{"compound": "Ni3Sb2Sn2", "space_group": "C2/m", "system": "+2% biaxial (001) strain at constant perpendicular cell length", "method": "DFT (PBEsol)", "calculated bandgap energy [eV]": 0.00}
{"compound": "cubic cesium lead fluoride", "method": "DFT (PBEsol)", "calculated bandgap energy [eV]": 2.60}
{"compound": "B2CoFe", "space_group": "I-4m2", "method": "DFT (r2SCAN)", "calculated bandgap energy [eV]": 0.00}
{"compound": "In4NPAs2", "space_group": "Pm", "system": "-1.2% uniaxial strain along [010]", "method": "PBEsol+D3", "calculated bandgap energy [eV]": 0.00}
{"compound": "NbSi4CGe4", "space_group": "R3m", "method": "rev-vdW-DF2", "calculated bandgap energy [eV]": 0.00}
{"compound": "Mg6S3Te2Se", "space_group": "P31m", "system": "+1% biaxial strain in the (0001) plane, other dimensions held", "method": "mBJ", "calculated bandgap energy [eV]": 3.15}
{"compound": "O6Sn2TiZr", "space_group": "Pmm2", "system": "-1.5% [010] uniaxial strain", "method": "DFT (PBEsol)", "calculated bandgap energy [eV]": 1.41}
{"compound": "BrPTa", "system": "nanosheet", "method": "rVV10", "calculated bandgap energy [eV]": 0.00}
{"compound": "ZrTiO4 (zirconium titanate)", "space_group": "Cmmm", "method": "DFT (PBEsol)", "calculated bandgap energy [eV]": 2.11, "experiment": "ZrTiO4 (alloy, Pbcn): band gap = 3.65 eV (diffuse reflectance at room temperature)"}
{"compound": "Ga2SeTe", "space_group": "P-6m2", "system": "at 4 gigapascals", "method": "GW (G0W0@PBE)", "remark": "doubtful: the step to a band edge, which was taken from another method's bands, may not hold here", "calculated bandgap energy [eV]": 0.53, "experiment": "GaTe0.5Se0.5 (alloy, monoclinic, C2/m): band gap = 1.8 eV (nanostructure, photoluminescence)"}
{"compound": "shcherbinaite (vanadium pentoxide)", "system": "-1.5% (100) biaxial strain", "method": "DFT (r2SCAN)", "calculated bandgap energy [eV]": 1.94, "experiment": "unstrained V2O5 (Pmmn): band gap = 2.2 eV (indirect)"}
{"compound": "Ba2Sb2Zn", "space_group": "Ibam", "method": "HSE06@PBE", "calculated bandgap energy [eV]": 0.76}
{"compound": "HfNBr", "system": "sheet", "method": "DFT (PBE)", "calculated bandgap energy [eV]": 2.02}
{"compound": "AlInO3", "space_group": "R3c", "method": "HSE06@PBE", "calculated bandgap energy [eV]": 4.04}
{"compound": "2H-zinc selenide", "system": "starting from the wurtzite structure", "method": "DFT (PBEsol)", "calculated bandgap energy [eV]": 1.27, "experiment": "band gap = 2.8 eV (wurtzite)"}
{"compound": "HfS2Te2W", "space_group": "P-6m2", "system": "fixed WReS2Te2 cell", "method": "DFT (LDA)", "calculated bandgap energy [eV]": 0.00}
{"compound": "GeO4Ti", "space_group": "Cmmm", "method": "DFT (r2SCAN)", "calculated bandgap energy [eV]": 1.64}
{"compound": "Hf2S7SeZr2", "space_group": "Cm", "method": "GLLB-SC", "calculated bandgap energy [eV]": 1.37}
{"compound": "Sr2IrO4 (distrontium iridium tetroxide)", "space_group": "I4/mmm", "method": "DFT (r2SCAN)", "calculated bandgap energy [eV]": 0.00, "experiment": "Sr2IrO4 (I41/acd): optical gap = 0.3 eV (298 K, approximate value, optical conductivity)"}
{"compound": "ZrCl4 (zirconium tetrachloride)", "space_group": "P2/c", "system": "-3% [100] uniaxial strain", "method": "HSE06@PBE", "calculated bandgap energy [eV]": 5.23}
{"compound": "AlGa3P4", "space_group": "P-43m", "method": "DFT (PBE)", "calculated bandgap energy [eV]": 1.61}
{"compound": "CsHf2InO6", "space_group": "P4/mmm", "system": "at 3 gigapascals", "method": "HSE06@PBE", "calculated bandgap energy [eV]": 1.35}
{"compound": "hexagonal delafossite CuO2Sc", "system": "+1.2% (10-10) biaxial strain", "method": "B3LYP", "calculated bandgap energy [eV]": 4.06, "experiment": "unstrained CuO2Sc (phase not stated): optical gap = 3.3 eV"}
{"compound": "Bi3SbSe6", "system": "nanosheet", "method": "PBE0@PBE", "calculated bandgap energy [eV]": 1.82}
{"compound": "2H-SnS2", "space_group": "P-3m1", "system": "-1.2% biaxial strain in the (0001) plane", "method": "HSE06@PBE", "calculated bandgap energy [eV]": 2.12, "experiment": "unstrained SnS2 (P-3m1): band gap = 2.14 eV (300 K, optical absorption)"}
{"compound": "AuAlTe2", "space_group": "P-3m1", "method": "DFT (LDA)", "calculated bandgap energy [eV]": 0.00}
{"compound": "GeN4OSeSi3", "space_group": "P1", "system": "54% unlike-species pairs, P1 ordering", "method": "DFT (r2SCAN)", "calculated bandgap energy [eV]": 4.02}
{"compound": "Ag2HN", "space_group": "R3m", "method": "DFT (r2SCAN)", "calculated bandgap energy [eV]": 0.00}
{"compound": "MgTi2O5", "space_group": "Pmmn", "method": "GFN1-xTB (tight binding)", "calculated bandgap energy [eV]": 1.55, "experiment": "MgTi2O5 (pseudobrookite, Cmcm): band gap = 3.4 eV"}
{"compound": "CGe3", "space_group": "P3m1", "system": "at 12 gigapascals", "method": "DFT (LDA)", "calculated bandgap energy [eV]": 0.00}
{"compound": "2H-CuGaO2", "space_group": "P63/mmc", "method": "RPBE", "calculated bandgap energy [eV]": 0.93, "experiment": "CuGaO2 (Pna21): band gap = 1.47 eV (powder, diffuse reflectance absorption edge)"}
{"compound": "MnV2O6 (manganese metavanadate)", "space_group": "C2/m", "method": "hybrid DFT (HSE06)", "calculated bandgap energy [eV]": 2.15}